DFT results

[HSE06] monoclinic BaCuBSe₃ (C2/m): theoretical band gap = 1.79 eV
[GW (G₀W₀@PBE)] rhombohedral CaPbTe₂ (R3̄m): theoretical band gap = 2.10 eV
[r2SCAN] trigonal MgHg₂Te₃ (P3m1): atomic volume = 34.9 A^3/atom
[HSE06] rhombohedral SrCu₄P₂ (R3̄m) (remark: without LO-TO splitting): top zone-centre optical mode = 293 cm⁻¹
[LAK] rock-salt LaO (Fm-3m), -1.5% biaxial strain in the (001) plane: average DOS within approximately ±0.2 eV of the Fermi level = 0.504 states/eV per atom, average electron speed at the Fermi level = 7.090 10⁵ m/s, ΔE vs. the undeformed cell = 6.978 meV/atom, average in-plane stress (tensile positive) = -4.377 GPa
[PBEsol] Sc5SbAs4 (Immm) (remark: without LO-TO splitting): top zone-centre optical mode = 298 cm⁻¹
[LDA] rhombohedral Sn₂Pb₃Si₃ (R3m) (remark: doubtful: it includes the strain energy of another functional's geometry): formation energy from the elements = 0.28 eV per atom
[HSE06] trigonal CaMn₂P₂ (P3̄m1) (remark: doubtful: it relaxed to a cell whose proportions differ from the given one's by over 8%): largest single-site spin moment (m_max) = 4.516 μB
[HISS] hexagonal MoP: frequency of the lowest Γ-point optical mode (negative values denote imaginary frequencies) = 434.0 cm⁻¹
[LDA] BaSrZn4O6 (C2/m): atomic volume = 12.2 A^3/atom
[rVV10] LuBrI2 (P21/m): atomic volume = 36.3 A^3/atom
[HSEsol+SOC] YPb2 (Cmcm), +1.5% biaxial strain in the (100) plane: ΔE vs. the undeformed cell = 2.995 meV/atom, average in-plane stress (tensile positive) = 1.153 GPa
[TASK] MoSiC2 (R3m): average DOS within approximately ±0.2 eV of the Fermi level = 0.335 states/eV per atom, average electron speed at the Fermi level = 3.340 10⁵ m/s
[r2SCAN] rhombohedral Ba₃Mg₃SbAs₂H₃ (R3): cell parameter a = 7.938 Å, cell parameter along the c axis = 15.62 Å, crystal density = 4.440 g/cm^3, nearest-neighbor distance averaged over all atoms = 2.296 Å
[MACE-MPA-0 (machine-learned potential)] orthorhombic Ti₃MoSi₂ (Fmm2): frequency of the lowest Γ-point optical mode (negative values denote imaginary frequencies) = 104.6 cm⁻¹
[PET-OMat-S+D3(BJ) (machine-learned potential)] chalcopyrite-type CuPN₂: atomic volume = 9.5 A^3/atom
[MACE-MPA-0+D3(BJ) (machine-learned potential)] monoclinic Cu₂SnS₃ (Cc), -1% axial strain in the [001] direction (remark: without LO-TO splitting): top zone-centre optical mode = 350 cm⁻¹
[PBEsol] orthorhombic TaPt (Pmma), +1% axial strain in the [001] direction (remark: without LO-TO splitting): top zone-centre optical mode = 182 cm⁻¹
[HSE06] monoclinic ZrTaSn₂S₈ (C2/m): average DOS within approximately ±0.4 eV of the Fermi level = 0.215 states/eV per atom
[LDA] cubic FeSi₂ (Fm3̄m): atomic volume = 12.5 A^3/atom [experiment: FeSi2 (P4/mmm): volume 12.88 Å³/atom (diffraction)]
[PET-MAD-S 1.6 (machine-learned potential)] tetragonal HfNbSn (I4/mmm): Hill shear modulus = 31.19 GPa, aggregate Young's modulus Y (VRH) = 86.56 GPa, elastic stiffness coefficient c11 = 137.8 GPa, elastic stiffness coefficient c12 = 135.3 GPa, elastic stiffness coefficient c13 = 93.00 GPa, elastic stiffness coefficient c33 = 246.6 GPa
[HISS] tetragonal ordered In₀.₅Al₀.₂₅Ga₀.₂₅Se (I4̄2m): frequency of the lowest Γ-point optical mode (negative values denote imaginary frequencies) = 40.12 cm⁻¹
[LDA] cubic ZrAuAl (F4̄3m): frequency of the lowest Γ-point optical mode (negative values denote imaginary frequencies) = 200.9 cm⁻¹
[PBEsol] AgSiF6 (P-1) (remark: doubtful): crystal density = 4.142 g/cm^3, b = 5.072 Å